Sr2Nb5O9 (P4/mmm): theory against experiment

Volume: calculated: BEEF-vdW 13.31 Å³/atom; r²SCANh 12.86 Å³/atom; GGA-PBEsol 12.76 Å³/atom; r²SCAN 12.96 Å³/atom; GGA-PBE 13.18 Å³/atom; r²SCAN+rVV10 12.86 Å³/atom | experiment: 12.90 Å³/atom (293 K, diffraction)